DFT results

formula & space group & case & theory & result & expt. \\
\hline
PbFCl-type ZrOS & - & - & HISS+SOC & atomic volume 13.5 Å³ per atom & ZrOS (P213): volume = 15.40 Å³/atom (diffraction) \\
Sc6SiGeC2 & Fm-3m & -1.6% biaxial strain in the (001) plane & r²SCAN & N(E) within ~0.2 eV of EF 0.438 states/eV per atom; strain energy Es 8.352 meV atom⁻¹; average in-plane stress (tensile positive) -5.020 GPa & - \\
ordered chalcopyrite ZnSnP2 & - & +1.6% uniaxial strain along [001], other dimensions held & r²SCAN & lowest q = 0 optical phonon frequency ν_opt (minus sign if imaginary) 87.24 cm-1 & - \\
AuIn2Sn2Sb & R-3m, #166 & - & optPBE-vdW & atomic volume 27.4 Å³ per atom & - \\